Computed values

When VCo9Al2 (space group P4/mmm) is calculated with r2SCAN, the mean atomic volume is 11.3 A^3/atom.
When Ru3Fe3MgP4 (space group P-6m2) is calculated with r2SCAN, the mean atomic volume is 12.9 A^3/atom.
When Al5Sr3Ba2Ge (space group P-6m2) is calculated with r2SCAN, the mean atomic volume is 29.3 A^3/atom.
We ran r2SCAN on In2IrY (space group Cmcm) and found that its mean atomic volume is 21.8 A^3/atom.
When Y2FeGaC (space group P4/mmm) is calculated with r2SCAN, the mean atomic volume is 18.6 A^3/atom.
We ran r2SCAN+rVV10 on Sc2CsCl7 (space group P21/m) and found that its mean atomic volume is 27.6 A^3/atom.
We ran r2SCAN on ZnTb (space group Pm-3m) and found that its mean atomic volume is 22.6 A^3/atom. As measured, ZnTb (Pm-3m) has a volume of 22.86 Å³/atom (diffraction).
We ran r2SCAN+rVV10 on C12H8N2O4Se (space group C2/c) and found that its mean atomic volume is 10.3 A^3/atom.